Calculated properties

[r2SCAN+U shifted to the HSE06 gap] cryolite-type TiNa3F6: refractive index extrapolated to infinite wavelength = 1.41, high-frequency relative permittivity = 2.00, real part of the complex refractive index at 589 nm = 1.42, optical anisotropy Δn in the long-wavelength limit = 0.010, 589 nm birefringence = 0.011, Abbe number V_d = 75 [expt.: refractive index 1.382 (powder, at 589 nm, least principal value, optical microscopy)]